Calculated properties

Calculations on TiGeC<sub>2</sub> (space group P6<sub>3</sub>mc, #186) ((0001) in-plane biaxial strain of +1.6%, no out-of-plane cell relaxation) with GW (G0W0@PBE) yield a computed smallest direct gap of 1.699 eV.
Calculations on PbGe<sub>2</sub>SnTe<sub>5</sub> (space group P3m1, #156) with rev-vdW-DF2 yield a formation energy of -0.2 eV per atom.
Measurements on CsK2 (P63/mmc) find a volume of 87.50 Å³/atom (diffraction). With MACE-MPA-0 (machine-learned potential), we obtain for CsK<sub>2</sub> (space group P6<sub>3</sub>/mmc, #194) a volume of 87 Å³ per atom.
With PET-OMAD-S (machine-learned potential), we obtain for Ge<sub>3</sub>Si (space group P-6m2, #187) (+3% [0001] uniaxial strain, lateral dimensions fixed) an energy relative to the unstrained cell of 8.568 meV/atom and a uniaxial stress, positive in tension of 4.052 GPa.
Calculations on strontium zirconium trioxide (space group I4/mcm, #140) (lattice fixed to that of BaZrO<sub>3</sub>) with PBE (remark: doubtful) yield a hole mass (harmonic mean over directions) of 2.148 m_e.
With r²SCAN, we obtain for InGa<sub>3</sub>As<sub>4</sub> (space group Amm2, #38) (+3% equibiaxial strain in (001)) a lowest optical phonon at the zone centre (negative if imaginary) of 52.52 cm⁻¹.
With MACE-MPA-0 (machine-learned potential), we obtain for Fe2CoPt3Ni2 (space group Pmm2) a bulk modulus of 221 GPa.
Calculations on cubic lanthanum aluminium oxide with PBEsol yield a lowest optical phonon at the zone centre (negative if imaginary) of 153.8 cm⁻¹.
Calculations on Ni<sub>3</sub>Cu<sub>3</sub>Sn<sub>2</sub> (space group R-3m, #166) (at p = 4 GPa) with AM05 yield a computed band gap of 0.0 eV.
Calculations on Fe<sub>4</sub>Co<sub>3</sub>Ni (space group I4/mmm, #139) (+2.4% equibiaxial strain in (100)) with PBE yield a lattice constant c of 11.61 Å, a density of 8.024 g/cm³, a mean distance to the nearest neighbour of 2.450 Å, a shortest distance from Co to its first shell of neighbours of 2.444 Å, a longest distance from Co to its first shell of neighbours of 2.532 Å and a strain normal to the (100) plane of -1.870 %.
In experiments on NbN (Fm-3m), the C44 is 117 GPa (295 K, neutron scattering). With PBEsol, we obtain for δ-niobium(III) nitride an elastic constant C44 of 80.72 GPa.
Calculations on CoRu (space group Pm-3m, #221) (lattice fixed to that of CoFe) with PBE yield a net magnetic moment of 0.8 μB per atom.
With PBE, we obtain for Eu<sub>2</sub>STe (space group P4/mmm, #123) a volume of 30 Å³ per atom.
With LDA, we obtain for Si<sub>6</sub>C<sub>5</sub>Ge (space group P3m1, #156) (remark: doubtful: the average over energy may be far from the value at the Fermi level itself, and can even change the other way) a density of states within about 0.4 eV of the Fermi level of 0.148 states/eV per atom.
With PBEsol, we obtain for PdNi (space group R-3m, #166) a lattice constant a of 2.651 Å, a lattice constant c of 12.52 Å, a density of 10.80 g/cm³, a mean distance to the nearest neighbour of 2.587 Å, a shortest distance from Pd to its first shell of neighbours of 2.587 Å and a longest distance from Pd to its first shell of neighbours of 2.651 Å.
Calculations on MnS (space group Cmc21) (+1.5% uniaxial strain along [100]) with LDA (remark: doubtful) yield a hole mass (harmonic mean over directions) of 1.097 m_e.